With DFT (r2SCAN), we obtain for NaLaV2O6 (Fm-3m) a K0 of 209 GPa.
With DFT (r2SCAN), we obtain for monoclinic HfO₂ (#14) a K0 of 207 GPa. In the lab, HfO2 (P21/c) shows a bulk modulus of 195 GPa (X-ray diffraction under pressure).
Calculations on MoO₂F₂ (#173) with r²SCAN+rVV10 yield a K0 of 15 GPa.
With DFT (r2SCAN), we obtain for SnHf₃ (#221) a K0 of 118 GPa.